DFT results

orthorhombic Cd3Mg2S4Se [Imm2]; r2SCAN meta-GGA; density 4.951 g/cm³; mean distance to the nearest neighbour 2.664 Å; lattice constant a 3.822 Å; lattice constant b 5.424 Å; lattice constant c 19.19 Å; mean distance from the Mg site to its 6 nearest neighbours 2.682 Å
MoPtGe [Pnma]; optB88-vdW; density of states within about 0.4 eV of the Fermi level 0.742 states/eV per atom
tetragonal Zr5In2Sn [I4/mmm]; OFR2; density of states within about 0.2 eV of the Fermi level 0.871 states/eV per atom
Co2Te [Cmcm]; r²SCAN+rVV10; density of states within about 0.2 eV of the Fermi level 0.736 states/eV per atom; spin polarisation near the Fermi level -32.97 %; largest spin moment on one atom 1.731 μB
triclinic Sr3PbCu2O6 [P1], C2 ordering; SevenNet-l3i5 (machine-learned potential); volume 15.0 Å³/atom
cubic zirconium dodecaboride (ZrB12) [Fm-3m]; DFT (PBEsol) (remark: doubtful); mean distance to the nearest neighbour 1.758 Å; lattice constant a 7.364 Å; mean distance from the Zr site to its 24 nearest neighbours 2.735 Å [measured: a = 7.408 Å (cubic)]
tetragonal MgCu2PbSe4 [I-4]; r2SCAN meta-GGA; density 5.635 g/cm³; mean distance to the nearest neighbour 2.474 Å; lattice constant a 5.828 Å; lattice constant c 11.70 Å; mean distance from the Pb site to its 4 nearest neighbours 2.731 Å
Ga6NPAs4 [Pm]; DFT (PBEsol); formation energy -0.26 eV/atom
tetragonal Fe2InSi [P4/mmm], constrained to the Fe2AlSi lattice; r²SCAN-L; density of states within about 0.2 eV of the Fermi level 0.765 states/eV per atom; mean Fermi velocity 2.554 10⁵ m/s; spin polarisation near the Fermi level -47.94 %; largest spin moment on one atom 0.180 μB
monoclinic C2H6Hg [P21/c], 1 GPa; HSE06+D3 (remark: doubtful); hole mass (harmonic mean over directions) 2.681 m_e
α-silver gallium oxide, under uniaxial strain of -0.8% in the [0001] direction; LAK; calculated smallest direct gap 2.408 eV [measured: unstrained AgGaO2 (Pna21): band gap = 2.19 eV (powder)]
monoclinic RuGaO4 [P21/c]; MACE-MPA-0 (machine-learned potential) (remark: without LO-TO splitting); highest zone-center phonon 647 cm-1
tetragonal Sn2ZrPbO6 [P4mm], 7.5 GPa; mTASK (remark: doubtful); hole mass (harmonic mean over directions) 0.744 m_e
tetragonal RuFe8 [I4/mmm]; TM; magnetic moment 0.96 μB/atom
rhombohedral iron(III) selenide (Fe2Se3) [R-3]; DFT (PBEsol); density 7.214 g/cm³; mean distance to the nearest neighbour 2.358 Å; lattice constant a 6.062 Å; lattice constant c 15.13 Å; mean distance from the Fe site to its 6 nearest neighbours 2.389 Å
Ti4MoCo [Cmmm]; DFT-LDA; density of states within about 0.2 eV of the Fermi level 1.434 states/eV per atom
Au2In [C2/m]; r2SCAN meta-GGA; formation energy -0.15 eV/atom
tetragonal Ti4Mg3 [I4/mmm]; MACE-MPA-0 (machine-learned potential); lowest optical phonon at the zone centre (negative if imaginary) 64.71 cm⁻¹
CaLaAg2Pb2 [P-3m1]; DFT (PBEsol) (remark: without LO-TO splitting); highest zone-center phonon 184 cm-1
rhombohedral Zr2WHf2C5 [R-3m]; DFT (PBEsol); formation energy -0.78 eV/atom
hexagonal Hf2AlO [P63/mmc]; HISS; calculated band gap 0.00 eV
rhombohedral Ta2VFe3 [R-3m]; DFT-LDA (remark: doubtful); formation energy -0.33 eV/atom
trigonal tin diselenide (SnSe2) [P-3m1], constrained to the SnS2 lattice; HSE06 hybrid DFT; calculated band gap 0.98 eV [measured: unstrained SnSe2 (CdI2 type (C6), P-3m1): band gap = 1.0 eV (indirect)]
cubic KLaZrTiO6 [F-43m]; r²SCANh; calculated smallest direct gap 3.610 eV
rhombohedral CaAu4In2Sn [R-3m]; HSE06 hybrid DFT; formation energy -0.31 eV/atom
FeIrPtGa [F-43m], on the lattice of FeIrNiGa; r2SCAN meta-GGA; mean distance to the nearest neighbour 2.554 Å; mean distance from the Pt site to its 8 nearest neighbours 2.554 Å
tetragonal NbIr2Co [P4/mmm]; SevenNet-0 (machine-learned potential); lowest optical phonon at the zone centre (negative if imaginary) 86.99 cm⁻¹
ZnAl2O4 spinel [Fd-3m], +3.6% biaxial strain in the (111) plane; evGW0@PBEsol; calculated band gap 6.01 eV
trigonal CuNi7Sn8 [P-3m1]; r2SCAN meta-GGA; density of states within about 0.4 eV of the Fermi level 0.452 states/eV per atom; shear modulus (Hill average) 55.30 GPa; Young's modulus (Hill average) 144.0 GPa; elastic constant C11 173.8 GPa; elastic constant C12 102.0 GPa; elastic constant C13 84.00 GPa
orthorhombic HfFe2Sn3 [Cmmm]; DFT (PBEsol); density of states within about 0.2 eV of the Fermi level 0.736 states/eV per atom
tetragonal NiPt6In [P4/mmm]; PET-OMat-S (machine-learned potential); lowest optical phonon at the zone centre (negative if imaginary) 67.14 cm⁻¹
tetragonal NaBrF [I4/mmm]; DFT (PBEsol); calculated band gap 0.84 eV